{"formula": "Sn2SSe3", "sg": "C2/m", "case": "C2/m order with 39% unlike pairs", "xc": "SevenNet-l3i5+D3(BJ) (machine-learned potential)", "volume [Å^3/atom]": 30.9}
{"formula": "Pt2Ta3ZrGe4", "sg": "P-1", "xc": "PET-OMAD-S (machine-learned potential)", "transverse acoustic velocity v_T in polycrystalline form [km/s]": 1.571, "Θ_D (elastic) [K]": 208.1}
{"formula": "Ni2Pt5Co2Pd", "sg": "P2/m", "case": "+2% [100] uniaxial strain", "xc": "EAM (force field)", "energy relative to the unstrained structure [meV per atom]": 3.006, "applied uniaxial stress (σ > 0 for tension) [GPa]": 3.690}
{"formula": "Cr2PdTe6", "sg": "P-31m", "case": "+1% uniaxial strain along [11-20]", "xc": "r2SCAN+rVV10", "electronic DOS in a window of about ±0.2 eV centered on the Fermi energy [states/eV per atom]": 0.384, "spin polarisation in the vicinity of the Fermi level [%]": 21.08, "largest atomic spin magnetic moment [μB]": 3.109, "energy relative to the unstrained structure [meV per atom]": 0.296, "applied uniaxial stress (σ > 0 for tension) [GPa]": 0.431}
{"formula": "MoLiKO4", "sg": "I-4", "xc": "HSE06", "volume [Å^3/atom]": 19.2}
{"formula": "In2Al5As4P3", "sg": "R3m", "xc": "r²SCAN", "crystal density [g/cc]": 3.856, "average nearest-neighbor distance ⟨d_NN⟩ [angstrom]": 2.451, "a-axis lattice constant [angstrom]": 4.034, "cell length c [angstrom]": 69.43, "average of the 4 shortest interatomic distances from the P site [angstrom]": 2.468}
{"formula": "C10H6B2F4N4", "sg": "C2/m", "case": "P = 4 GPa", "xc": "r2SCAN+rVV10", "volume [Å^3/atom]": 8.8, "experiment": "C10H6B2F4N4 (C2/m) at ambient pressure: volume = 11.02 Å³/atom (295 K, diffraction)"}
{"formula": "Pt5Fe", "sg": "Cmmm", "case": "spin polarisation off", "xc": "GGA-PBEsol", "volume [Å^3/atom]": 14.2}